crystal, symmetry, case, lab value, method, remark, result
MoW3, Fm-3m, -, -, PBEsol, -, density of states within about 0.4 eV of the Fermi level 0.511 states/eV per atom; shear modulus (Hill average) 150.2 GPa; Young's modulus (Hill average) 389.0 GPa; highest zone-centre vibration of the computed cell 220.6 cm⁻¹; energy of mixing from Mo and W in the Im-3m structure -4.510 meV/atom; Poisson's ratio (Hill average) 0.295
LaRu2Si2, Fmmm, -, -, LAK, -, density of states within about 0.4 eV of the Fermi level 0.449 states/eV per atom
alpha-Bi, -, -, -, LDA, doubtful, density of states within about 0.4 eV of the Fermi level 0.186 states/eV per atom
L12 ZrAl3, Pm-3m, -, -, PBEsol, doubtful, density of states within about 0.4 eV of the Fermi level 0.453 states/eV per atom
B2 CoAl, -, -, -, PBEsol, -, "density of states within about 0.4 eV of the Fermi level 0.424 states/eV per atom; Drude plasma energy (mean over directions) 4.040 eV; resistivity times mean free path, ρλ (mean over directions) 16.93 10⁻¹⁶ Ω m²"
Mo, Im-3m, -, -, LDA, -, density of states within about 0.4 eV of the Fermi level 0.643 states/eV per atom
B2 TiRu, Pm-3m, -, -, PBEsol, -, density of states within about 0.4 eV of the Fermi level 0.297 states/eV per atom; shear modulus (Hill average) 117.8 GPa; Young's modulus (Hill average) 302.6 GPa; elastic constant C11 452.6 GPa; elastic constant C12 124.8 GPa; elastic constant C44 94.22 GPa
CsCl-type YCu, -, -, "C11 = 113.4 GPa (300 K, experiment quoted from Morris et al. 2004), C12 = 48.4 GPa (300 K, experiment quoted from Morris et al. 2004), C44 = 32.3 GPa (300 K, experiment quoted from Morris et al. 2004)", PBE, -, density of states within about 0.4 eV of the Fermi level 0.717 states/eV per atom; shear modulus (Hill average) 36.12 GPa; Young's modulus (Hill average) 92.91 GPa; elastic constant C11 118.5 GPa; elastic constant C12 49.38 GPa; elastic constant C44 37.18 GPa
CuS2, Pa-3, -, -, revTPSS, -, density of states within about 0.4 eV of the Fermi level 0.500 states/eV per atom
HfTiB4, Pmmm, -, -, PBEsol, -, density of states within about 0.4 eV of the Fermi level 0.119 states/eV per atom; shear modulus (Hill average) 257.9 GPa; Young's modulus (Hill average) 583.3 GPa; highest zone-centre vibration of the computed cell 914.0 cm⁻¹; energy of mixing from TiB2 and HfB2 in the P6/mmm structure 24.98 meV/atom; Poisson's ratio (Hill average) 0.131
hexagonal close-packed Al, -, -, -, PBEsol, -, density of states within about 0.4 eV of the Fermi level 0.410 states/eV per atom
TiSb2, I4/mcm, -, -, PBE, -, density of states within about 0.4 eV of the Fermi level 0.402 states/eV per atom
CsCl-type SiRu, -, -, -, PBE, -, density of states within about 0.4 eV of the Fermi level 0.171 states/eV per atom
HfTaC2, P4/mmm, 1 + 1 superlattice, -, PBE, -, density of states within about 0.4 eV of the Fermi level 0.260 states/eV per atom
K, Im-3m, -, -, r2SCAN, -, density of states within about 0.4 eV of the Fermi level 0.707 states/eV per atom
ZrTaC2, P4/mmm, 1/1 superlattice, -, r2SCAN, doubtful, density of states within about 0.4 eV of the Fermi level 0.262 states/eV per atom
RuSi3O8, Immm, -, -, PBEsol, not the ground state, density of states within about 0.4 eV of the Fermi level 0.202 states/eV per atom; spin polarisation near the Fermi level -28.89 %; largest spin moment on one atom 1.157 μB; energy of mixing from SiO2 and RuO2 in the P42/mnm structure 100.5 meV/atom
α-WC, -, -, -, rVV10, -, "density of states within about 0.4 eV of the Fermi level 0.143 states/eV per atom; Drude plasma energy (mean over directions) 3.163 eV; Drude plasma energy (in the basal plane) 3.201 eV; Drude plasma energy (along c) 3.086 eV; resistivity times mean free path, ρλ (mean over directions) 26.68 10⁻¹⁶ Ω m²; resistivity times mean free path, ρλ (in the basal plane) 25.20 10⁻¹⁶ Ω m²"
Ag, Fm-3m, -, -, optB88-vdW, -, density of states within about 0.4 eV of the Fermi level 0.298 states/eV per atom
AgPt, P4/mmm, -, -, PBEsol, -, density of states within about 0.4 eV of the Fermi level 0.710 states/eV per atom; shear modulus (Hill average) 50.05 GPa; Young's modulus (Hill average) 138.1 GPa; highest zone-centre vibration of the computed cell 197.6 cm⁻¹; Poisson's ratio (Hill average) 0.379; longitudinal speed of sound in a polycrystal 4.011 km/s
Ba3ZnCd2, P-3m1, -, -, LDA, -, density of states within about 0.4 eV of the Fermi level 0.793 states/eV per atom; shear modulus (Hill average) 16.35 GPa; Young's modulus (Hill average) 41.13 GPa; highest zone-centre vibration of the computed cell 100.6 cm⁻¹; energy of mixing from BaCd and BaZn in the Pm-3m structure 5.734 meV/atom; Poisson's ratio (Hill average) 0.258
pyrite-type OsS2, Pa-3, -, -, PBEsol, doubtful, density of states within about 0.4 eV of the Fermi level 0.060 states/eV per atom
NiOsAl2, P4/mmm, -, -, rSCAN, -, density of states within about 0.4 eV of the Fermi level 0.261 states/eV per atom
Mg2RhAu, P4/mmm, -, -, PBEsol, -, density of states within about 0.4 eV of the Fermi level 0.315 states/eV per atom; shear modulus (Hill average) 55.46 GPa; Young's modulus (Hill average) 143.4 GPa; highest zone-centre vibration of the computed cell 336.9 cm⁻¹; Poisson's ratio (Hill average) 0.293; longitudinal speed of sound in a polycrystal 4.534 km/s